DFT results

Within PBEsol, the neutral point defect V$_{\mathrm{Ta}}$ in orthorhombic tantalum pentoxide (space group Cmmm) (28-atom supercell, Ta-rich conditions) is found to have a defect formation enthalpy ΔH$_f$ of 13.54 eV.
A thin film exposing the (110) face of IrCoAl$_2$ (t ≈ 8 Å, outermost Al atoms replaced with Ni) was studied in PBEsol, where its E$_{vac}$ − E$_F$ equals 5.15 eV.
Within MS2, a sheet of WMoS4 (space group Cm) (1 layer) is found to have a calculated band gap of 1.81 eV. Experimentally, WMoS4 (alloy, P63/mmc) has a band gap of 2.2 eV (1 layer, 300 K, scanning tunnelling spectroscopy).
Within r²SCAN, orthorhombic TaNbW$_2$S$_8$ (space group Cmm2) is found to have a heat of formation of -0.81 eV/atom.
tetragonal HfSnO$_4$ (space group I4$_1$/amd) was studied in HSE06@PBE, where its calculated band gap equals 4.06 eV.
The neutral point defect Ag$_{\mathrm{i}}$ in face-centered cubic silver (27 atoms per supercell) was studied in PBEsol, where its greatest distance moved by any host atom equals 0.395 Å.
A sheet of In2TeSe (space group Cm) (1 layer) was studied in HSE06@PBE, where its ionization potential (IP) equals 6.03 eV.
rhombohedral KO$_3$Br(11$\bar{2}$0) surface (space group R3m) (film thickness 11.8 Å) was studied in r²SCAN, where its ionization potential (IP) equals 6.75 eV.
Within HSE06@PBE, orthorhombic aluminum tantalate (space group Pbcn) is found to have a calculated max. energy gap near E$_F$ of 5.305 eV and a calculated energy gap between occupied and unoccupied states of 5.305 eV.
Within LDA, tetragonal NaScHgCd(110) surface (space group P4mm) (film thickness 9.8 Å) (remark: doubtful: it includes the strain energy of another functional's geometry) is found to have a γ$_{surf}$ of 0.87 J/m^2.
monoclinic Ga$_4$PAs$_3$(010) surface (space group Cm) (film thickness 6.0 Å) was studied in LDA, where its EA equals 4.91 eV.
Within PBEsol, cubic MnRh(110) surface (space group Pm$\bar{3}$m) (film thickness 6.3 Å) is found to have a magnetic moment per atom of 1.99 Bohr magnetons per atom.